First-principles data

AgSn2 (space group #166) by GGA-PBE → ΔE_f 0.08 eV atom⁻¹
YAP (yttrium orthoaluminate) by AM05 (remark: doubtful: it includes the strain energy of another functional's geometry) → ΔE_f -3.37 eV atom⁻¹; vs experiment: formation enthalpy -1813.4 kJ/mol (perovskite, 298 K)
Tl2Na2PBr (space group P4mm) by DFT-LDA → ΔE_f -0.53 eV atom⁻¹
B20 nickel monosilicide by DFT-LDA (remark: doubtful: it includes the strain energy of another functional's geometry) → ΔE_f -0.49 eV atom⁻¹; vs experiment: NiSi (Pnma): formation enthalpy -86.3 kJ/mol
niobium tetrabromide (space group #12) by r2SCAN+D3(BJ) → ΔE_f -1.28 eV atom⁻¹
RbLiTa2O6 (space group #155) by r2SCAN meta-GGA → ΔE_f -2.79 eV atom⁻¹
Na2ZnTe2 (space group #14) by GGA-PBE → ΔE_f -0.74 eV atom⁻¹
Li5Ta4O8 (space group F-43m) by PW91 (remark: doubtful: it includes the strain energy of another functional's geometry) → ΔE_f -1.97 eV atom⁻¹
NaCdVF6 (space group #163) by PBE+U → ΔE_f -2.95 eV atom⁻¹
RuNiGe2 (space group #4) by GGA-PBEsol → ΔE_f -0.33 eV atom⁻¹
Sc2AuZnGe2 (space group #25) by GGA-PBE (remark: doubtful: it includes the strain energy of another functional's geometry) → ΔE_f -0.57 eV atom⁻¹
orthorhombic silicon disulfide by PET-OMAD-S+D3(BJ) (machine-learned potential) → ΔE_f -0.76 eV atom⁻¹; vs experiment: formation enthalpy -250.6 kJ/mol (298 K)
Y2ScInN4 (space group #160) by PET-MAD-S 1.6+D3(BJ) (machine-learned potential) → ΔE_f -1.59 eV atom⁻¹
FeCoPt (space group #156) by PET-OMat-S (machine-learned potential) → ΔE_f -0.02 eV atom⁻¹
Zr2O3S (space group #25) by SevenNet-0+D3(BJ) (machine-learned potential) (remark: doubtful: it relaxed to a cell whose proportions differ from the given one's by over 8%) → ΔE_f -2.83 eV atom⁻¹
SrCaTi2O6 (space group Cmcm) by GGA-PBEsol → ΔE_f -3.26 eV atom⁻¹